DFT results

Calculations on HfTi₃AuZn (space group Cm) with GGA-PBEsol yield a mass density of 9.538 g cm⁻³, a mean NN distance of 2.764 angstrom, a unit-cell edge length a of 11.23 angstrom, a lattice parameter b of 3.063 angstrom, a unit-cell edge length c of 6.141 angstrom and an interaxial angle β in the conventional cell of 105.5 deg.

With optB88-vdW, we obtain for the (11-20) face of niobium monosulfide (space group P-6m2) (8.2 Å thick) a density of states within about 0.2 eV of the Fermi energy of 0.896 states/eV per atom.

Calculations on V_O[0] in Li₆O₂ClBr (space group P4/mmm) (relative to the pure elements, supercell of 30 atoms) with AM05 yield a formation energy of 6.76 eV.

Calculations on the (100) face of niobium pentoxide (space group Pmmn) (9.5 Å thick) with RPBE yield a valence band maximum below the vacuum level of 6.15 eV. Experiment gives Nb2O5 (phase not stated) an ionisation energy of 7.79 eV.

With PBE+D3(BJ), we obtain for V_S[0] (site 1 of 4) in WMo₃S₄Se₄ (space group P3m1) (relative to the pure elements, supercell of 36 atoms) a formation energy of 3.59 eV.

Calculations on TiGeN₂O (space group Cc) with AM05 (remark: doubtful) yield a conduction-band effective mass of 2.04 m_0.

With GGA-PBEsol, we obtain for V_Ni[0] (next to 8 Ni and 4 Si) in Ni₆GeSi (space group P4/mmm) (supercell of 32 atoms) (remark: doubtful) a density of states within about 0.4 eV of the Fermi energy of 0.552 states/eV per atom.

Calculations on the (11-20) face of millerite (nickel(II) sulfide) (9.4 Å thick) with optB86b-vdW yield a work function Φ of 5.46 eV.

With LDA, we obtain for Te_Br in indium(I) bromide (space group Cmcm) (1/12 substitution) (remark: doubtful: it includes the strain energy of another functional's geometry) a substitutional energy of 1.55 eV.

Calculations on the (001) face of Cu₄TiS₄ (space group I-42m) (10.7 Å thick) with PET-MAD-S 1.6 (machine-learned potential) yield a γ_surf of 0.30 J/m².

Calculations on tantalum hemicarbide (space group I4/mcm) with r²SCAN yield a unit-cell edge length a of 5.526 angstrom, a unit-cell edge length c of 5.080 angstrom, a mass density of 16.01 g cm⁻³, a mean NN distance of 2.405 angstrom and an average distance from C to its 10 nearest neighbors of 2.432 angstrom. As measured, Ta2C (hexagonal) has a density of 14.9 g/cm³ (theoretical density).

Calculations on the (0001) surface of Ag (space group R-3m) (4.9 Å film) with SCC-DFTB (tight binding) yield a γ_surf of 1.04 J/m². In experiments on Ag (Fm-3m), the mean surface energy is 1.14 J/m² (crystal-vapour).

Calculations on the (10-11) face of titanium dioxide (space group P3₁21) (3.9 Å thick) with GGA-PBE yield a valence band maximum below the vacuum level of 7.43 eV. Experiment gives TiO2 (phase not stated) an ionisation energy of 7.3 eV.

With PBE0@PBE, we obtain for the (11-20) face of InAl₂BP₄ (space group P3m1) (3.8 Å thick) a computed min. direct gap of 2.692 eV.

With GGA-PBEsol, we obtain for ZrVC2 (space group P4/mmm) a computed E_gap of 0.00 eV.

With HSE06@PBE, we obtain for the (11-20) face of MgZn₂O₃ (space group P3m1) (9.7 Å thick) a computed min. direct gap of 3.382 eV. Measurements on MgZn2O3 (alloy, P63mc) find a band gap of 3.99 eV (film, optical transmission).